First-principles data

Within r²SCAN+D3(BJ), Hf substituting for La in LaAl3O6 in #15 (1 out of 4) is found to have a net spin moment of the cell of 1 μB. ordered Al1.5Ga0.5S3 in #8 was studied in SevenNet-0 (machine-learned potential), where its volume equals 25 Å³/atom. Ag4CdGe2S7 in #9 was studied in PET-OMAD-S (machine-learned potential), where its formation energy equals -0.3 eV/atom. Within HISS, the (010) surface of Y2Hf2N3 in C2/m (8.4 Å film) (remark: doubtful: it includes the strain energy of another functional's geometry) is found to have a surface energy of 2.0 J/m2. Within r²SCAN+rVV10, a neutral Co-on-Sb antisite (next to 2 Co) in Co3AuSb12 in R-3 (32-atom cell, from the pure elements) (remark: doubtful: it includes the strain energy of another functional's geometry) is found to have a formation energy of 1.9 eV. The (100) surface of YScGa in #129 (film thickness 6.4 Å) was studied in hybrid DFT (HSE06) (remark: doubtful: it includes the strain energy of another functional's geometry), where its surface energy equals 1.3 J/m2. half-Heusler MgPdSb was studied in r²SCAN+SOC, where its density of states within about 0.2 eV of the Fermi level equals 0.391 states/eV per atom and its mean Fermi velocity equals 8.302 10⁵ m/s. Within DFT (r2SCAN), the (11-20) surface of RbScGeCl6 in #149 (film thickness 13.3 Å) is found to have a mean distance to the nearest neighbour of 2.513 Å, a distance between the film's outermost nuclei of 12.71 Å and a shortest distance between two atoms of 2.274 Å. A freestanding sheet of PdTaF6 in #12 (1-layer slab) was studied in r²SCAN+D3(BJ), where its work function equals 6.1 eV. A (11-20) film of LaScSe2 (about 12 Å thick (on the ordered crystal's own axes), with Y for the outermost La) was studied in DFT (r2SCAN), where its work function equals 2.9 eV. Within r²SCAN+SOC, S substituting for Se in Sc4Sb3Se in #25 (1 out of 4) (remark: doubtful: it includes the strain energy of another functional's geometry) is found to have a substitution energy of -0.1 eV. Within rev-vdW-DF2, the (100) surface of SrAg2Al2 in #139 (film thickness 6.5 Å) is found to have a density of states within about 0.2 eV of the Fermi level of 0.485 states/eV per atom. Within DD-r²SCANH, ScIn6GaN8 in C2/m is found to have a computed widest gap near the Fermi level of 1.438 eV and a computed gap between filled and empty levels of 1.438 eV. Within DFT (PBEsol), the (11-20) surface of Mg7Pd2Ag in P3m1 (6.9 Å film) (remark: doubtful: the cell's symmetry or starting geometry may have kept it from a lower structure) is found to have a surface energy of 0.9 J/m2. Within DFT (r2SCAN), Zn substituting for Cu in Cs5CuO2Te in #123 (1 out of 4) (remark: doubtful: the moment doesn't fit the electron count, so bands are partly filled on this k-mesh) is found to have a net spin moment of the cell of 0.750 μB and a largest spin moment on one atom of 0.010 μB. Li substituting for Zn in CaZnSi in P63/mmc (1 in 8) was studied in DFT (PBEsol), where its density of states within about 0.4 eV of the Fermi level equals 0.243 states/eV per atom. ZrNb2V3Ir2 in #5 was studied in PET-MAD-S 1.6 (machine-learned potential), where its formation energy equals -0.4 eV/atom. Within PET-OMat-S (machine-learned potential), HfTaMnAu9 in #139 is found to have a shear modulus (Hill average) of 12.20 GPa, a Young's modulus (Hill average) of 35.51 GPa, a highest zone-centre vibration of the computed cell of 136.4 cm⁻¹, an energy of mixing from Hf2MnAu9 and Ta2MnAu9 in the P4/mmm structure of -1.556 meV/atom, a Poisson's ratio (Hill average) of 0.456 and a longitudinal speed of sound in a polycrystal of 3.000 km/s. The neutral Ti self-interstitial in Ti5Mo3N4 in #25 (24-atom simulation cell, with respect to the elemental phases) was studied in DFT (PBEsol), where its formation energy equals 4.2 eV. Within DFT (PBEsol), the (100) surface of Mg2CdZn2Te5 in I-4m2 (6.7 Å film) is found to have an electron affinity of 3.7 eV. Experimentally, bulk BAs (zinc blende, F-43m) has a smallest direct gap of 4.12 eV (300 K, spectroscopic ellipsometry). The (110) surface of c-boron arsenide (film thickness 6.8 Å) was studied in HSE06@PBE, where its computed smallest direct gap equals 2.420 eV. Within r²SCAN+SOC, the (11-20) surface of WC-type ruthenium monoboride (film thickness 5.7 Å) (remark: doubtful: it includes the strain energy of another functional's geometry) is found to have a surface energy of 3.2 J/m2. Within hybrid DFT (HSE06), ordered Cd0.5Mg0.25Zn0.25Te in #38 is found to have a computed band gap of 1.9 eV. Within r²SCAN+rVV10, Cr substituting for vanadium in V2MoSi in #131 (1 out of 16) (remark: doubtful: the average over energy may be far from the value at the Fermi level itself, and can even change the other way) is found to have a density of states within about 0.4 eV of the Fermi level of 0.638 states/eV per atom.